Simulation summary

B$_{4}$N$_{2}$AsP [Pm] | rSCAN | volume 9.1 Å³ per atom
Hf$_{2}$Nb$_{5}$ [R$\bar{3}$m] | optB88-vdW | electronic density of states near the Fermi level (within about 0.2 eV) 1.568 states/eV per atom
BaMgCd [P$\bar{6}$m2] | SG4 | electronic density of states near the Fermi level (within about 0.2 eV) 0.800 states/eV per atom | average Fermi velocity 4.203 10⁵ m/s | ħω_p (directional average) 3.802 eV | free-carrier plasma energy in the ab plane 4.145 eV | Drude plasma energy ħω_p along the c axis 3.001 eV | direction-averaged ρλ 18.09 10⁻¹⁶ Ω m²
MgNb$_{2}$Ni$_{3}$ [P4/mmm], in the MgNb$_{2}$Ir$_{3}$ lattice | HISS | lowest optical phonon frequency at Γ (imaginary shown as negative) 63.02 cm^-1
CrGa [Cmcm] | GGA-PBEsol | ΔH$_{f}$ 0.16 eV atom⁻¹
KNa$_{2}$Au$_{3}$SbP [R3m] | HSE06 | highest zone-center phonon frequency of the computed cell 332.6 cm^-1 | KNa$_{2}$Au$_{3}$P$_{2}$–KNa$_{2}$Au$_{3}$Sb$_{2}$ mixing energy (R$\bar{3}$m endmembers as reference) 8.340 meV atom⁻¹
Ge$_{3}$SeS$_{5}$ [P3m1] | HSE06+D3(BJ) | computed E$_{gap}$ 0.64 eV
ordered Ga$_{0.2}$Al$_{0.8}$N [I4/m], at 8 GPa | r²SCAN | computed E$_{gap}$ 4.34 eV
MgLiVO$_{4}$ [Cmcm] | r²SCAN (remark: without LO-TO splitting) | maximum zone-center phonon frequency (no LO-TO splitting) 919 cm^-1
SrSn$_{4}$Se$_{5}$ [Immm] | LAK | directional harmonic mean hole mass ⟨1/m$_{h}$*⟩⁻¹ 0.107 mₑ
ordered Ag$_{2}$ZnIn$_{0.5}$Ga$_{0.5}$ [Cmmm], +1.5% strain applied along the [001] axis | GGA-PBEsol | electronic density of states near the Fermi level (within about 0.2 eV) 0.274 states/eV per atom
Cs$_{2}$AcLaSe$_{3}$S [Pm] | HSE06 | highest zone-center phonon frequency of the computed cell 198.6 cm^-1 | Cs$_{2}$AcLaS$_{4}$–Cs$_{2}$AcLaSe$_{4}$ mixing energy (P2/m endmembers as reference) 5.382 meV atom⁻¹
2H-AgAlO$_{2}$, +0.75% strain applied along the [1$\bar{1}$00] axis | r²SCAN | lattice constant a 2.894 Å | length of lattice vector c 12.24 Å | density 6.268 g/cc | ⟨d$_{NN}$⟩ 1.964 Å | shortest Al–X distance (X in the first shell) 1.916 Å | d$_{max}$ from Al to its first coordination shell 1.927 Å; vs measured: unstrained AgAlO2 (P63/mmc): a = 2.896, c = 12.219 Å (structure determination)
Mg2HfZrAu4 [P4/mmm], on the lattice of Mg2HfZrRh4 | HSEsol+SOC | computed E$_{gap}$ 0.00 eV
CuAl2Se3Br [Cm] | LDA+U (remark: doubtful) | directional harmonic mean hole mass ⟨1/m$_{h}$*⟩⁻¹ 0.802 mₑ
Sc$_{2}$CuRu [P4/mmm] | LDA | volume 15.6 Å³ per atom